Simulation summary

La2MoAl8 (space group No. 123)
functional: MACE-MPA-0 (machine-learned potential)
lowest Γ-point phonon frequency excluding acoustic modes (imaginary reported as negative): 83.76 cm-1

Pb3S2Se (space group No. 164)
functional: DFT (PBEsol)
heat of formation: -0.5 eV atom⁻¹

KAgIn2S4 (space group No. 82)
functional: DFT-LDA
directionally averaged hole effective mass (harmonic mean): 2.337 m_0

ordered PbS0.5Se0.5 (space group No. 227)
functional: DFT (PBEsol)
energy relative to the ordered P4/mmm structure: -9.589 meV per atom

Er4GdZn5 (space group No. 123)
functional: PBE+U
heat of formation: -0.3 eV atom⁻¹

magnetite (Fe3O4) (space group Fd-3m)
functional: DFT (PBE)
remark: not the ground state
lattice parameter along the a axis: 8.517 angstrom
crystal density: 4.978 g/cm³
mean nearest-neighbour (NN) spacing: 1.976 angstrom
shortest Fe–X distance (X in the first shell): 1.936 angstrom
maximum first-shell Fe–neighbour separation r_max: 2.078 angstrom
measured: a = 8.395 Å (powder, X-ray diffraction), density 5.175 g/cm³ (magnetite, specific gravity)

NaLaZr2O6 (space group No. 123), at 6 GPa
functional: DFT (PBE)
relative volume variation: -3.503 %

ordered In0.5Ga1.5O3 (space group No. 146), +3% biaxial strain in the (0001) plane
functional: DFT-LDA
cell volume per atom: 10 Å³/atom

Li3Ag (space group No. 139)
functional: DFT (PBEsol)
compression modulus: 29 GPa

Ru4C3Si (space group No. 146)
functional: DFT (PBEsol)
heat of formation: 0.4 eV atom⁻¹

La2AlRuO6 (space group No. 123)
functional: DFT-LDA
density of states N(E) averaged over approximately EF ± 0.2 eV: 0.347 states/eV per atom

diamond cubic Sn, at 2 GPa
functional: DFT (r2SCAN)
electronic density of states at the Fermi level N(EF): 0.005 states/eV per atom

Si7C (space group No. 215), +3.6% shear strain between [110] and [001]
functional: PET-OMat-S (machine-learned potential)
E(ε) − E(0): 5.544 meV per atom
τ: 2.645 GPa

A15 Nb3Ga, -3% uniaxial strain along [001]
functional: DFT (PBE)
density of states N(E) averaged over approximately EF ± 0.2 eV: 1.419 states/eV per atom
E(ε) − E(0): 8.805 meV per atom
longitudinal stress in uniaxial tension (+) or compression (−): -6.344 GPa

Os4Hg3Si3 (space group C2/m)
functional: DFT (PBEsol)
density of states N(E) averaged over approximately EF ± 0.2 eV: 0.605 states/eV per atom

cubic double perovskite Ba2BiTaO6, +2% uniaxial strain along [111]
functional: PET-MAD-S 1.6 (machine-learned potential)
cell volume per atom: 16 Å³/atom

NbV2In (space group No. 40), +0.75% biaxial strain in the (001) plane
functional: revTPSS
calculated band gap: 0.0 eV

Ga4SeS3 (space group P3m1), +2.4% uniaxial strain along [1-100]
functional: PBE+D3(BJ)
cell volume per atom: 23 Å³/atom

HfTaNb2N4 (space group No. 25)
functional: PET-OMat-S (machine-learned potential)
heat of formation: -1.3 eV atom⁻¹

NaO (space group No. 131)
functional: DFT (PBE)
remark: without LO-TO splitting
highest phonon wavenumber at q = 0 (without LO–TO splitting): 393 cm-1
measured: NaO (P-62m): highest zone-centre phonon 793 cm⁻¹ (powder, Raman spectroscopy)

Sn3C2Ge (space group P3m1)
functional: DFT (PBE)
heat of formation: 0.7 eV atom⁻¹

ordered MoS0.5Te1.5 (space group No. 44), +0.5% biaxial strain in the (010) plane
functional: hybrid DFT (HSE06)
calculated band gap: 0.9 eV

orthorhombic KNbO3
functional: GW (G0W0 from PBE)
calculated band gap: 3.2 eV

Ta2Ru3Al3 (space group No. 47)
functional: PET-OMat-S (machine-learned potential)
GH: 55.69 GPa
isotropic Young's modulus in the Voigt–Reuss–Hill (VRH) scheme: 152.2 GPa
Poisson's ratio νH in the Hill approximation: 0.367
polycrystalline longitudinal sound velocity: 5.090 km s⁻¹
polycrystalline shear wave velocity: 2.336 km s⁻¹
Debye temperature from elastic wave velocities: 316.5 K

α-GaF3
functional: hybrid DFT (HSE06)
calculated smallest direct gap: 7.571 eV
measured: band gap 9.8 eV

ScInN2 (space group R-3m), +1.5% biaxial strain in the (0001) plane
functional: DFT (PBEsol)
cell volume per atom: 12 Å³/atom

ordered Ga0.5Al0.5N (space group No. 156), +2.4% biaxial strain in the (0001) plane
functional: DFT (PBE)
average electron effective mass: 0.22 m_0

Rb2AuGaH6 (space group Fm-3m)
functional: MS2
calculated band gap: 0.0 eV

CuBO2 (space group No. 14)
functional: SevenNet-l3i5 (machine-learned potential)
remark: doubtful: it relaxed to a cell whose proportions differ from the given one's by over 8%
cell volume per atom: 12 Å³/atom

IrMoO5 (space group No. 38), +1.2% biaxial strain in the (001) plane
functional: DFT (PBEsol)
cell volume per atom: 13 Å³/atom

Mo4S4SeTe3 (space group Pm), +1% biaxial strain in the (001) plane
functional: PBE+D3(BJ)
directionally averaged hole effective mass (harmonic mean): 1.084 m_0
E(ε) − E(0): 2.441 meV per atom
average in-plane stress (σxx + σyy)/2 (tensile > 0): 2.016 GPa

WV7N8 (space group No. 164)
functional: PET-OMat-S (machine-learned potential)
heat of formation: -1.0 eV atom⁻¹